Computed values

When MgPb4S3Se2 (space group R3m) is calculated with HSE12, the computed E_gap is 1.31 eV.

We ran DFT-PBEsol on MnCu3Al2 (space group P4/mmm) (on the lattice of MnRu3Al2) and found that its density of states within about 0.2 eV of the Fermi energy is 0.389 states/eV per atom, its spin polarisation in the vicinity of the Fermi level is -28.02 %, its largest atomic spin magnetic moment is 3.499 Bohr magnetons and its μ_orb of the most magnetic element is 0.004 Bohr magnetons.

We ran DFT-HSE06 on rhombohedral potassium niobate (space group #160) (under biaxial strain of -1.5% in the (112̄0) plane) and found that its computed minimum direct band gap is 4.595 eV, its E_strained − E_unstrained is 4.542 meV atom⁻¹ and its half-trace of the in-plane stress tensor (compression negative) is -3.712 GPa.

We ran DFT-HSE06 on Be₂Si₂PAs₃ (space group #5) and found that its formation energy per atom is -0.34 eV atom⁻¹.

We ran rVV10 on FeV₂TeSe₅ (space group #8) (lattice parameters set to FeV₂TeS₅ values) and found that its average nearest-neighbor distance is 2.445 Å and its avg. NN distance at the Se site (3 neighbors) is 2.497 Å.

When La₄Ge₂SSe (space group #65) (P = 1 GPa) is calculated with PET-OMAD-S (machine-learned potential), the V/N is 27.5 Å3/atom.

When yttrium trihydride (space group #59) is calculated with DFT-PBEsol, the V/N is 8.5 Å3/atom. When YH3 (P-3c1) is measured, the volume is 9.57 Å³/atom (diffraction).

When LiInGeS₄ (space group #82) is calculated with PBEsol+D3, the bulk modulus B is 32 GPa.